ilmenite-type zinc metatitanate, biaxially strained by +2.4% in the (11-20) plane by DFT (PBEsol) -> V/N 11 Å³/atom
GeSb2Se4 in R-3m by LAK -> V/N 26 Å³/atom
N5Sc4Y in R-3m by PET-MAD-S 1.6 (machine-learned potential) -> V/N 12 Å³/atom
Co2CuNi2 in R-3m, biaxially strained by -3% in the (0001) plane by PET-OMat-S (machine-learned potential) -> V/N 11 Å³/atom
Fe2GeNi4Si in P4/mmm, biaxially strained by +2% in the (001) plane by DFT (LDA) -> V/N 11 Å³/atom
CuAlO2 in I-42d by SevenNet-l3i5 (machine-learned potential) -> V/N 11 Å³/atom [experiment: CuAlO2 (R-3m): volume 10.04 Å³/atom (diffraction)]
ordered Hf0.5Zr0.5S2 in P-3m1, biaxially strained by -1.2% in the (0001) plane by PET-MAD-S 1.6+D3(BJ) (machine-learned potential) -> V/N 22 Å³/atom
Ba4NaOSb3 in I4/mcm by DFT (PBEsol) -> V/N 34 Å³/atom
TlMgLaMoO6 in F-43m by vdW-DF-cx -> V/N 13 Å³/atom
C4Si2TaTi in P3m1, biaxially strained by -0.8% in the (11-20) plane by DFT (PBE) -> V/N 12 Å³/atom
hexagonal close-packed rhenium, at a pressure of 5 GPa by PET-MAD-S 1.6 (machine-learned potential) -> V/N 14 Å³/atom [experiment: Re (P63/mmc) at ambient pressure: volume 14.71 Å³/atom (diffraction)]
Al6TaTi2 in C222, at a pressure of 20 GPa by DFT (PBEsol) -> V/N 14 Å³/atom
IMgPZn in P3m1, at a pressure of 4 GPa by PBE+D3 -> V/N 26 Å³/atom
thulium nickel borocarbide in I4/mmm by DFT (PBE) -> V/N 11 Å³/atom
CWZr in P3m1 by DFT (PBEsol) -> V/N 14 Å³/atom
FH4N-I by PET-MAD-S 1.6 (machine-learned potential) -> V/N 10 Å³/atom [experiment: volume 10.17 Å³/atom (diffraction)]